Simulation summary

PBEsol gives tetragonal SrHfO3 a calculated smallest direct gap of 4.144 eV. As measured, SrHfO3 (Pnma) has a band gap of 6.1 eV (film, spectroscopic ellipsometry).
r2SCAN gives PtNi3SiGe3 in Pm a mean distance from the Pt site to its 10 nearest neighbours of 2.627 Å.
MACE-MPA-0+D3(BJ) (machine-learned potential) predicts that Rb2GeS3 in C2/m (+1% biaxial strain in the (100) plane) has a volume of 30.9 Å³/atom. When unstrained Rb2GeS3 (C2/m) is measured, the volume is 30.40 Å³/atom (296 K, diffraction).
PBEsol gives Sc2LuAlO6 in P-6m2, hexagonal (-1.5% uniaxial strain along [0001]) a mean transverse strain of 0.394 %.
PBEsol predicts that AlB3N2P2 in P3m1, trigonal has a volume of 9.9 Å³/atom.
SCAN gives ScNbO4 in P-4m2, tetragonal a hole mass (harmonic mean over directions) of 1.270 m_e.
LDA gives CsRbPbCl6 in F-43m, cubic (remark: without LO-TO splitting) a highest zone-center phonon of 275 cm-1.
r2SCAN predicts that In5Al2GaS8 in C2 has a formation energy of -0.77 eV/atom.
PBEsol predicts that HfSeTe in P-6m2, hexagonal (remark: doubtful: it includes the strain energy of another functional's geometry) has a formation energy of -0.91 eV/atom.
MACE-MPA-0 (machine-learned potential) predicts that Ta5WN3 in Cm, monoclinic has a volume of 13.4 Å³/atom.
PBEsol predicts that AgIn in R-3m, rhombohedral has a volume of 20.0 Å³/atom.
r2SCAN predicts that Cs2HfI6 in Fm-3m, cubic (+2% biaxial strain in the (110) plane) (remark: without LO-TO splitting) has a highest zone-center phonon of 150 cm-1.